Computed values

## C18H8N4O2 in P2_1/c, external pressure of 4 GPa
r²SCAN+D3(BJ) results
volume: 8.3 Å³ per atom
lab value: C18H8N4O2 (P21/c) at ambient pressure: volume 10.16 Å³/atom (296 K, diffraction)

## AlRb3F6 in I4/mmm
PET-MAD-S 1.6 (machine-learned potential) results
formation energy: -3.36 eV per atom

## C4H5I3O3 in P-1, external pressure of 6 GPa
HSE06+D3 results
remark: doubtful
hole mass (harmonic mean over directions): 0.866 m_e

## AlIr2Sc in Fm-3m
optB86b-vdW results
bulk modulus: 206 GPa

## HfTiZrS3Se3 in R3
rev-vdW-DF2 results
formation energy: -1.45 eV per atom

## Sn3TiS7Se in R3m
PET-MAD-S 1.6 (machine-learned potential) results
remark: without LO-TO splitting
highest zone-center phonon: 340 cm⁻¹

## WCa2SrN4 in Pmn2_1
vdW-DF-cx results
volume: 17.2 Å³ per atom
lab value: WCa2SrN4 (Pbca): volume 16.82 Å³/atom (diffraction)

## 4H-SnS2, external pressure of 2 GPa
rev-vdW-DF2 results
median energy of the optical transitions: 4.691 eV

## PtMoHf2 in P4/mmm
rSCAN results
calculated band gap: 0.00 eV

## NdScAs in I4/mmm
PBEsol results
density of states within about 0.2 eV of the Fermi level: 2.238 states/eV per atom
spin polarisation near the Fermi level: 74.25 %
largest spin moment on one atom: 3.578 μB

## CrIr4 in I4/m
r2SCAN results
remark: doubtful: it includes the strain energy of another functional's geometry
formation energy: -0.06 eV per atom

## CBrN in Pmmn, +1.6% biaxial strain parallel to (010), zero out-of-plane strain
HSE06+BSE results
binding energy of the lowest direct exciton: 2.627 eV
energy of the lowest bright exciton: 3.886 eV
refractive index at 589 nm with excitons: 1.744

## Cd2Na2RbCsO4 in C2, +2.4% biaxial strain parallel to (001)
r2SCAN results
electron effective mass: 0.34 electron masses

## AlMo2Co3 in P4/mmm
r2SCAN results
bulk modulus: 252 GPa

## PbSb2O6 in P-31m, +1.5% uniaxial strain along [1-100]
r2SCAN results
volume: 14.6 Å³ per atom
lab value: unstrained PbSb2O6 (P-31m): volume 14.49 Å³/atom (diffraction)

## SnZnCdMgS4 in I-4
r2SCAN results
volume: 24.8 Å³ per atom

## Li2HCl in R-3m
PBEsol results
lattice constant a: 3.334 Å
lattice constant c: 15.98 Å
density: 1.630 g/cm³
mean distance to the nearest neighbour: 2.295 Å
shortest distance from Li to its first shell of neighbours: 2.245 Å
longest distance from Li to its first shell of neighbours: 2.446 Å

## Sn2CuAuPd4 in Pmmm, -4.5% biaxial strain parallel to (001)
PET-OMat-S (machine-learned potential) results
lowest optical phonon at the zone centre (negative if imaginary): 46.69 cm⁻¹

## NiCu9 in Cm, -2% uniaxial strain along [001]
MACE-MPA-0 (machine-learned potential) results
volume: 11.8 Å³ per atom

## AlYCl6 in C2, +1% biaxial strain parallel to (001)
HSE06+D3 results
calculated band gap: 5.94 eV

## Sc2S2Se in R-3m
SCAN+rVV10 results
volume: 22.4 Å³ per atom

## WHf2In4O12 in P1
r2SCAN results
density of states within about 0.4 eV of the Fermi level: 0.254 states/eV per atom

## C10H8Br2Cl2N2Pd in P-1
PET-MAD-S 1.6+D3(BJ) (machine-learned potential) results
lowest optical phonon at the zone centre (negative if imaginary): 41.22 cm⁻¹

## Pb4SnSTe4 in I4/mmm, -0.8% uniaxial strain along [001]
r2SCAN results
calculated band gap: 0.54 eV

## Sr2Cu3O5 in Cmmm, +2% biaxial strain in the (010) plane
MACE-MPA-0 (machine-learned potential) results
volume: 14.0 Å³ per atom

## SiO2 in P-3m1
rVV10 results
volume: 9.7 Å³ per atom
lab value: SiO2 (P3221): volume 12.55 Å³/atom (diffraction)

## MoF6 in Im-3m, external pressure of 6 GPa
HSE06+D3 results
remark: doubtful
electron effective mass: 4.46 electron masses

## COTe in R3m
AFQMC results
cohesive energy: 4.330 eV/atom

## Y6OsO12 in R-3
r2SCAN results
volume: 13.5 Å³ per atom

## W3Co2Cu3 in P-62m
MACE-MPA-0 (machine-learned potential) results
volume: 13.3 Å³ per atom

## Co4FeCr3 in I4/mmm
r2SCAN results
remark: doubtful
density of states within about 0.4 eV of the Fermi level: 0.905 states/eV per atom
largest spin moment on one atom: 2.642 μB

## Cd3SnSTe3 in P3m1
mBEEF results
calculated band gap: 0.16 eV